orthorhombic OsB2 (#59) was studied in r2SCAN, where its formation energy equals -0.2 eV/atom.
Within PBEsol+D3(BJ), AlGaS3 (#12) (remark: doubtful: it includes the strain energy of another functional's geometry) is found to have a formation energy of -1.0 eV/atom.
stannite SnZnCu2S4 was studied in PBE, where its formation energy equals -0.5 eV/atom. As measured, SnZnCu2S4 (I-4) has a formation enthalpy of -467.6 kJ/mol.
Within optB88-vdW, ordered SnSe1.5Te0.5 (#156) (remark: doubtful: it includes the strain energy of another functional's geometry) is found to have a formation energy of -0.1 eV/atom.
Within SevenNet-0 (machine-learned potential), TlAuSnF6 (P3m1) is found to have a formation energy of -1.8 eV/atom.
Within LDA, WSiC2 (#6) is found to have a formation energy of 0.3 eV/atom.
Within r2SCAN, AgLi (#63) is found to have a formation energy of -0.1 eV/atom.
Within PBEsol, ordered AlP0.6As0.4 (#119) is found to have a formation energy of -0.5 eV/atom.
Nb2Ta4C3N3 (#189) was studied in PBEsol, where its formation energy equals -0.8 eV/atom.
PrPdInO4 (I4mm) was studied in r2SCAN (remark: doubtful: it includes the strain energy of another functional's geometry), where its formation energy equals -1.9 eV/atom.
GaSc3YN5 (#160) was studied in LDA, where its formation energy equals -1.9 eV/atom.
Within r2SCAN, ZnPd2Sr2 (#15) is found to have a formation energy of -0.6 eV/atom.